Computed values

Within HSE06, V3B2 (P4/mbm) is found to have a density of states within about 0.2 eV of the Fermi level of 0.245 states/eV per atom.
half-Heusler PdTiGe was studied in r2SCAN, where its lowest optical phonon at the zone centre (negative if imaginary) equals 205.1 cm⁻¹.
Within OFR2, ZnRb2O2 (I4/mmm, #139) is found to have a computed smallest direct gap of 2.085 eV.
Within LDA, CuZnPtHf (I-4m2, #119) is found to have a density of states within about 0.2 eV of the Fermi level of 0.467 states/eV per atom and a mean Fermi velocity of 4.528 10⁵ m/s.
Within r²SCAN+D3(BJ)-ATM, Zn2Ge2P2SbAs (P1) (+0.8% biaxial strain in the (001) plane) is found to have an energy relative to the unstrained cell of 1.017 meV/atom and a mean in-plane stress, positive in tension of 0.908 GPa.
BeZn3S4 (I-42m) was studied in MACE-MPA-0 (machine-learned potential), where its bulk modulus equals 77 GPa.
Within SOGGA, Zn2NaKP2 (P-3m1, #164) is found to have a mean electron effective mass of 0.14 m_e.
Within HSE06, GaV2 (I4/mmm, #139) (at the lattice parameters of V2Al) is found to have a density of states within about 0.2 eV of the Fermi level of 0.454 states/eV per atom and a mean Fermi velocity of 4.964 10⁵ m/s.
Experimentally, TaGe2 (P6222) has a volume of 15.79 Å³/atom (diffraction). TaGe2 (I4/mmm) was studied in SCAN, where its volume equals 15.8 Å³/atom.
Within LDA, PtSrBaO3 (C2/m, #12) (remark: doubtful: it includes the strain energy of another functional's geometry) is found to have a formation energy of -2.36 eV/atom.
Within vdW-DF2, GaLa2Si2Ge (P-6m2, #187) is found to have a density of states within about 0.2 eV of the Fermi level of 0.636 states/eV per atom.
Within rev-vdW-DF2, YCuTe2 (R3m, #160) is found to have a formation energy of -0.73 eV/atom.